Simulation summary

With HSE06+D3(BJ), we obtain for WMo₂S₃Se₃ (Cm) a volume per atom of 17.8 Å^3/atom.
With DFT-PBEsol, we obtain for Sr₂Ga₂Se₅ (Ima2) a volume per atom of 26.6 Å^3/atom.
Calculations on ZrNi2Si2 (I4/mmm) (-1% biaxial strain in the (001) plane) with DFT-r2SCAN yield a volume per atom of 13.4 Å^3/atom. In experiments on unstrained ZrNi2Si2 (I4/mmm), the volume is 13.61 Å³/atom (diffraction).
Calculations on Ni2Pd4Cu3Sn3 (P3m1) (at 6 GPa) with PET-MAD-S 1.6 (machine-learned potential) yield a volume per atom of 14.2 Å^3/atom.
Calculations on CdBe₂S₂Se (R3m) with PET-OMAD-S (machine-learned potential) yield a volume per atom of 18.2 Å^3/atom.
With r²SCAN+D3(BJ), we obtain for C6Cl4O2 (P21/c) (+1.5% biaxial strain in the (001) plane) a volume per atom of 16.8 Å^3/atom. In the lab, unstrained C6Cl4O2 (P21/c) shows a volume of 16.71 Å³/atom (123 K, diffraction).
With DFT-PBEsol, we obtain for LiScTaCoCu2Al3 (Pm) (+1.6% biaxial strain in the (001) plane) a volume per atom of 15.1 Å^3/atom.
With MACE-MPA-0 (machine-learned potential), we obtain for La₂Ni₂Ag (Cmmm) a volume per atom of 22.4 Å^3/atom.
With r²SCAN+D3(BJ), we obtain for C₁₈H₁₆Cl₂N₄Pd (P1̄) (at 1.5 GPa) a volume per atom of 9.4 Å^3/atom. Experimentally, C18H16Cl2N4Pd (P-1) at ambient pressure has a volume of 10.83 Å³/atom (293 K, diffraction).
Calculations on LaHfNO2 (Pmma) (at 7.5 GPa) with DFT-PBEsol yield a volume per atom of 13.3 Å^3/atom.
With DFT-PBEsol, we obtain for Ca₂AgAuAs₂ (P6̄m2) a volume per atom of 21.8 Å^3/atom.
With MACE-MPA-0 (machine-learned potential), we obtain for SrCu6F8 (R-3) (+2.25% biaxial strain in the (0001) plane) a volume per atom of 13.3 Å^3/atom.
Calculations on Sc₂Cu₂Al (P4/mbm) with DFT-r2SCAN yield a volume per atom of 17.0 Å^3/atom.
With EAM (force field), we obtain for Ti₅Co₆Cu (Immm) (uniaxial strain ε = -3% along [001]) (remark: doubtful: it relaxed to a cell whose proportions differ from the given one's by over 8%) a volume per atom of 13.7 Å^3/atom.
Calculations on α-TeO2 (P41212) with TM yield a volume per atom of 14.3 Å^3/atom. Measurements on it find a volume of 14.70 Å³/atom (diffraction).
Calculations on C₄S₆ (P2₁/c) (at 3 GPa) with rVV10 yield a volume per atom of 16.5 Å^3/atom.
Calculations on YInAl₂O₆ (Cm) with DFT-r2SCAN yield a volume per atom of 11.3 Å^3/atom.
Calculations on Y₆NiGe₂ (P6̄2m) (under biaxial strain of +1% in the (101̄0) plane) with DFT-PBEsol yield a volume per atom of 24.2 Å^3/atom.
Calculations on FeNi₂Au (R3̄m) (under biaxial strain of -1.5% in the (0001) plane) with DFT-PBEsol yield a volume per atom of 12.4 Å^3/atom.
With DFT-PBEsol, we obtain for La2RhPt3Sn4 (P-4m2) a volume per atom of 22.0 Å^3/atom.
With DFT-PBEsol, we obtain for Ba4SrCdN2Bi2 (Cmmm) a volume per atom of 29.7 Å^3/atom.
Calculations on Al₃NbO₇ (Pnma) with MACE-MPA-0+D3(BJ) (machine-learned potential) yield a volume per atom of 12.9 Å^3/atom.
Calculations on SrRh6Sn3Bi (P-6m2) with DFT-r2SCAN yield a volume per atom of 19.0 Å^3/atom.
With revTPSS, we obtain for 2H-GaSb a volume per atom of 28.7 Å^3/atom.